compound, symmetry, system, measured, method, theoretical band gap [eV]
(100) tetragonal Ag2BaBSe4 surface, No. 121, slab thickness = 17.0 Å, -, r2SCAN+D3(BJ)+SOC, 0.00
orthorhombic GaInNAs, No. 26, -, -, HISS+SOC, 0.77
Nb2Rh2InSb, I-42d, "(110) surface, 6.5 Å film", -, MGGAC, 0.00
(11-20) trigonal CaCsSbCl6 surface, No. 149, slab thickness = 14.0 Å, -, r2SCAN, 3.59
cubic Co2SiGe3, No. 224, -, -, PBEsol, 0.00
(11-20) trigonal NbTaCN surface, No. 156, slab thickness = 7.4 Å, -, rev-vdW-DF2, 0.00
IrCo2Ga, F-43m, "(110) surface, 8.2 Å film", -, HSE12s, 0.00
(100) orthorhombic Al2GaAs3 surface, No. 36, slab thickness = 12.0 Å, -, HSE06, 2.00
Zr2RhAu6, C2/m, "(010) surface, 5.8 Å film", -, r2SCAN, 0.00
MgIn7La4Pt2Li2, P1, -, -, HSE06, 0.00
Rh3ScY2, -, "(010) thin film, ≈14-Å-thick layer, film plane {110} in the underlying cubic frame, outermost Rh exchanged for Pt", -, HSE06, 0.00
LaRhNiSnSb, P4/nmm, "(100) surface, 4.4 Å film", -, r2SCAN+rVV10, 0.00
(010) monoclinic GaNi4Ta surface, No. 12, slab thickness = 11.7 Å, -, HISS, 0.00
AlRhRuNb, -, "(110) thin film, thickness of about 8 Å, with substitution of the outermost Al by Cu", -, HSEsol, 0.00
AgSb3, R-3m, "(11-20) surface, 12.6 Å film", -, PBEsol, 0.00
(100) orthorhombic cobalt phosphosulfide surface, No. 29, slab thickness = 10.7 Å, "bulk CoPS (pyrite-type derivative, tetragonal): band gap 0.4 eV (298 K)", LDA, 0.15
(110) cubic Zn2AuTi surface, No. 216, slab thickness = 8.8 Å, -, BEEF-vdW, 0.00
rhombohedral Y4Ba3O9, No. 146, -, "band gap 5.59 eV (powder, diffuse reflectance)", AM05, 3.52
TaNb4CN4, I4mm, -, -, HSEsol, 0.00
(11-20) hexagonal Ni2Y2Te surface, No. 187, slab thickness = 6.0 Å, -, r2SCAN, 0.00
CaAu2GaAl, -, "(100) film, about 8 Å thick, with Zn for the outermost Al", -, r2SCAN, 0.00
(110) tetragonal PtFe4 surface, No. 87, slab thickness = 4.6 Å, -, HSE06, 0.00
B2CS, I-42d, "(110) surface, 5.8 Å film", -, MVS, 1.54
monoclinic GaBeSiN3, No. 9, -, -, PBEsol, 4.08